DFT (PBE) predicts that Mg5Fe2Ge5 in Cmcm has an a-axis lattice constant of 5.492 Å, a b-axis length of 13.20 Å and a unit-cell parameter c of 12.03 Å.
DFT (PBE) gives SnSiO4 in Pmn21 (biaxially strained by +2.4% in the (001) plane) a cell volume per atom of 10.5 Å³/atom.
revPBE predicts that PtCu2Al3 in P4/mmm has a DOS within ~0.2 eV of E_F of 0.263 states/eV per atom.
PET-OMat-S (machine-learned potential) predicts that Ge3N4 in Fd-3m (on the lattice of Si3N4) has a modulus of rigidity (Hill average) of 214.9 GPa, a VRH-averaged elastic modulus E of 562.0 GPa, a c11 of 680.6 GPa, a c12 of 390.2 GPa, a c44 of 279.4 GPa and a polycrystalline Poisson's ratio ν (Hill average) of 0.308. Experimentally, unstrained Ge3N4 (γ, spinel, Fd-3m) has a shear modulus of 141 GPa (nanoindentation).
DFT-LDA predicts that demicheleite-(Cl) (BiSCl) has a cell volume per atom of 23.6 Å³/atom. Experiment gives it a volume of 25.33 Å³/atom (diffraction).
r2SCAN meta-GGA gives diamond cubic Sn a ρ_calc of 5.576 g/cm^3, an average nearest-neighbor distance of 2.842 Å, an a-axis lattice constant of 6.564 Å and a ⟨d⟩ from the Sn site to its 4 NNs of 2.842 Å. Experiment gives it a density of 5.75 g/cm³ (gray tin) and a = 6.46 Å (α).
r2SCAN meta-GGA gives RbBSe3 in P21/c (biaxially strained by +1.6% in the (100) plane) a distance from Se to its farthest first-shell neighbor of 2.091 Å and an out-of-plane strain ε_⊥ for the (100) orientation of -1.015 %.
HSE06@PBE predicts that Ga2Al2PAs3 in P-4m2 (+1% biaxial strain in the (001) plane) has a calculated E_g^dir of 1.843 eV.
Stillinger-Weber (force field) predicts that Zn2SeTe in P3m1 (uniaxial [0001] strain of -1.2%) has a cell volume per atom of 25.4 Å³/atom.
DFT (PBE) predicts that LuGa2AlS6 in R3 has an electron effective mass of 0.39 mₑ.
rev-vdW-DF2 predicts that Cu2WS2Se2 in P2 has an a-axis lattice constant of 5.354 Å, a b-axis length of 5.448 Å, a unit-cell parameter c of 5.454 Å, a ρ_calc of 5.564 g/cm^3, an average nearest-neighbor distance of 2.301 Å and a lattice parameter β (conventional cell) of 90.81 °.
DFT (PBEsol) gives Ca2VN3 in C2/c (under 4 GPa pressure) (remark: without LO-TO splitting) a top zone-centre optical mode of 959 cm-1.
HSE06 hybrid DFT gives Sr3HfTi2O9 in P4/mmm (biaxially strained by +1.6% in the (110) plane) a calculated E_g^dir of 3.511 eV.
PET-MAD-S 1.6 (machine-learned potential) gives ScAlO3 in R3c (under 2.5 GPa pressure) a minimum optical phonon frequency ω_min at the Γ point (imaginary modes negative) of 247.3 cm-1.
PET-OMAD-S (machine-learned potential) gives orthorhombic BaTiO3 (biaxially strained by -1% in the (100) plane) a cell volume per atom of 12.6 Å³/atom. Experiment gives unstrained BaTiO3 (Amm2) a volume of 12.85 Å³/atom (diffraction).
HSE06@PBE gives In2AlAsSb2 in Imm2 (at 3 GPa) a calculated band gap of 0.84 eV.
MACE-MPA-0 (machine-learned potential) gives InGaP2 in Cm a formation enthalpy of -0.30 eV per atom.
CHGNet 0.3.0 (machine-learned potential) predicts that diamond cubic Si in Fd-3m has a Vickers hardness predicted by an empirical model of 6.350 GPa, a polycrystalline longitudinal sound velocity of 7.426 km s⁻¹, a v_t (polycrystal) of 4.285 km s⁻¹ and a Debye temperature from elastic constants of 518.7 K. Measurements on Si (Fd-3m) find a Knoop hardness of 1150 kgf/mm² (cubic, 298 K), a longitudinal speed of sound of 8600 m/s, a transverse speed of sound of 5.35 km/s (298 K, isotropic average from elastic moduli) and a Debye temperature of 645 K (single crystal, 280 K).
PBE+D3(BJ) predicts that VSnS3Se in P21/m (uniaxial [001] strain of -0.75%) has a DOS within ~0.4 eV of E_F of 0.567 states/eV per atom, a spin polarization P close to the Fermi level of 46.52 %, a maximum local spin moment of 0.836 Bohr magnetons, a ΔE vs. the undeformed cell of 0.079 meV per atom and a uniaxial stress σ (positive in tension) of -0.220 GPa.
DFT (PBEsol) predicts that Si8Ge7C in F-43m has a calculated band gap of 0.00 eV.
optB88-vdW predicts that Sn3ReS4Se4 in P3m1 (under 4 GPa pressure) has a DOS within ~0.4 eV of E_F of 0.394 states/eV per atom.
PET-OMAD-S (machine-learned potential) gives SnGeTe2 in Imma a formation enthalpy of -0.18 eV per atom.
PET-OMat-S (machine-learned potential) gives NiS3 in Pmmm a B_0 of 111 GPa.
r2SCAN meta-GGA gives ScCoF5 in Cmcm a maximum local spin moment of 2.790 Bohr magnetons.
MACE-MPA-0 (machine-learned potential) gives K4ZnAsP in R3m (+3% uniaxial strain along [11-20]) a cell volume per atom of 36.4 Å³/atom.
DFT (PBE) predicts that a sheet of HfTiSe2Te2 (+1% uniaxial strain along a shortest lattice vector) (remark: doubtful) has a WF of 4.84 eV.
DFT (PBE) predicts that Ga3AlN4 in P3m1 (uniaxial [0001] strain of -0.75%) has a cell volume per atom of 11.4 Å³/atom.
DFT-LDA gives Li2NbSe2 in P-4m2 a DOS within ~0.2 eV of E_F of 1.058 states/eV per atom.
PET-OMat-S (machine-learned potential) predicts that Ta5W2C7 in R-3m has a c44 of 189.0 GPa, a polycrystalline Poisson's ratio ν (Hill average) of 0.279, a polycrystalline longitudinal sound velocity of 6.118 km s⁻¹, a v_t (polycrystal) of 3.388 km s⁻¹ and a Debye temperature from elastic constants of 505.0 K.
r2SCAN meta-GGA gives a two-dimensional (2D) nanosheet of ZrSnSe4 (-0.8% in-plane biaxial strain) a WF of 5.95 eV.
PET-OMat-S (machine-learned potential) predicts that NbSiC2 in P-4m2 has a modulus of rigidity (Hill average) of 43.39 GPa, a VRH-averaged elastic modulus E of 120.7 GPa, a c11 of 295.5 GPa, a c12 of 90.72 GPa, a c13 of 148.8 GPa and a c33 of 301.2 GPa.
DFT (PBEsol) predicts that Sc2GaN3 in P-3m1 (+1% biaxial strain in the (0001) plane) has a total (electronic + ionic) dielectric constant of 49.0.